Calculated properties

Calculations on InBiF4 (Cmmm) with PBEsol yield a shear modulus (Hill average) of 7.15 GPa and a Young's modulus (Hill average) of 19.87 GPa. Calculations on rhombohedral K4Co7Pb2 (R-3m) with PBE yield a magnetic moment of 0.0 μB/atom. Experiment gives TeO2 (P41212) a volume of 14.66 Å³/atom (diffraction). Calculations on α-TeO2 (P41212) with WC yield a volume of 14 Å³/atom. Calculations on Sn3SiO8 (Cmmm) with PW91 yield a volume of 12 Å³/atom. Calculations on vacancy-ordered double perovskite K2PtBr6 with r2SCAN yield an electron effective mass of 0.47 m_e. With MACE-MPA-0 (machine-learned potential), we obtain for trigonal ZrSiC2 (P3m1) (+1% biaxial strain in the (0001) plane) a volume of 14 Å³/atom. As measured, NiAl (Pm-3m) has a volume of 11.96 Å³/atom (diffraction). With PBE, we obtain for B2 NiAl (Pm-3m) a volume of 12 Å³/atom. With rev-vdW-DF2, we obtain for trigonal Ge2SbAsTe5 (P3m1) (-0.75% biaxial strain in the (0001) plane) a volume of 29 Å³/atom. With MACE-MPA-0 (machine-learned potential), we obtain for Li2TaNbO6 (Cm) a lowest optical phonon at the zone centre (negative if imaginary) of 32.66 cm⁻¹. Measurements on SiO2 (P3121) find an optical gap of 8.5 eV (the onset of absorption, not the exciton's peak, at 80 K, by optical absorption, on a single crystal). With AM05+U, we obtain for low quartz (SiO2) a calculated band gap of 5.8 eV. Calculations on tetragonal BiNbSe4 (P-4m2) with PBE (remark: doubtful) yield a density of states within about 0.2 eV of the Fermi level of 0.331 states/eV per atom. Calculations on B2 HfPt with LDA yield an elastic constant C44 of 51.59 GPa, a Poisson's ratio (Hill average) of 0.430, a longitudinal speed of sound in a polycrystal of 3.734 km/s, a transverse speed of sound in a polycrystal of 1.312 km/s and an elastic Debye temperature of 171.2 K. With PBE, we obtain for trigonal ordered Ga0.75Al0.25N (P3m1) (-0.75% uniaxial strain along [0001]) a lowest optical phonon at the zone centre (negative if imaginary) of 108.9 cm⁻¹, a mean electronic relative permittivity of 5.518, a long-wavelength refractive index (mean over directions) of 2.349 and a birefringence (extraordinary less ordinary index) of 0.028. Calculations on monoclinic Sc2In2AlN5 (C2/m) with PBEsol yield a formation energy of -1.0 eV/atom. With SevenNet-0 (machine-learned potential), we obtain for CaAgAs (P63/mmc) a formation energy of -0.8 eV/atom. Calculations on orthorhombic Ru3Co4Ni (Amm2) with rSCAN (remark: doubtful: it includes the strain energy of another functional's geometry) yield a formation energy of 0.1 eV/atom.